Mg₄In₂N (I4₁/amd, No. 141) by r2SCAN meta-GGA -> bulk modulus 66 GPa
HfTiV4Mo2O20 (P1) by r2SCAN meta-GGA -> bulk modulus 38 GPa
Ta3W2Au2 (I4/mmm) by r2SCAN meta-GGA -> bulk modulus 234 GPa
Hg₂CdZnTe₄ (I4̄, No. 82) by r2SCAN+rVV10 -> bulk modulus 45 GPa
CoNi₃Pd₂ (C2/m, No. 12) by r2SCAN meta-GGA -> bulk modulus 190 GPa
MoPd₂ (C2/m, No. 12) by r2SCAN meta-GGA -> bulk modulus 216 GPa
lithium zirconium oxide (C2/m, No. 12) by r2SCAN meta-GGA -> bulk modulus 98 GPa
LaHfN₂ (R3̄m, No. 166) by GGA-PBEsol -> bulk modulus 190 GPa
AgAl₅Te₂Se₆ (P2, No. 3) by r2SCAN+rVV10 -> bulk modulus 42 GPa
Li₃Zn₄GaAl₂Si₁₀S₁₀ (C2/m, No. 12) by r2SCAN+rVV10 -> bulk modulus 68 GPa
rock-salt chromium(III) nitride by r2SCAN meta-GGA -> bulk modulus 268 GPa [measured: bulk modulus 257 GPa (powder, 300 K, synchrotron X-ray diffraction in a large-volume press)]
La2TeO6 (P21) by r2SCAN meta-GGA -> bulk modulus 113 GPa
YGeTe₃ (R3̄, No. 148) by r2SCAN meta-GGA -> bulk modulus 16 GPa
Li₃MoO₄ (I4̄2m, No. 121) by r2SCAN+U -> bulk modulus 101 GPa
KCo₃O₆ (Pmm2, No. 25) by r2SCAN meta-GGA -> bulk modulus 62 GPa
Ni₄GaGeSi₂ (Pm, No. 6) by r2SCAN+rVV10 -> bulk modulus 169 GPa
Mg₄Sb₂O₉ (P3̄c1, No. 165) by r2SCAN meta-GGA -> bulk modulus 156 GPa
Cs₂Ba₂TiNb₂O₁₀ (Cmcm, No. 63) by r2SCAN meta-GGA -> bulk modulus 57 GPa
RbKSc₁₈Zr₈O₄ (Pmm2, No. 25) by r2SCAN meta-GGA -> bulk modulus 72 GPa
CuCo₅Au₆O₁₂ (P3̄1m, No. 162) by r2SCAN+U -> bulk modulus 204 GPa
Y₄MgI (P6̄m2, No. 187) by r2SCAN meta-GGA -> bulk modulus 41 GPa
ZrRhAs (Pnma, No. 62) by r2SCAN meta-GGA -> bulk modulus 189 GPa
Ta₂W₄Mo₃ (P4/nmm, No. 129) by GGA-PBEsol -> bulk modulus 286 GPa
MnCo₂Al₄ (R3̄m, No. 166) by r2SCAN meta-GGA -> bulk modulus 144 GPa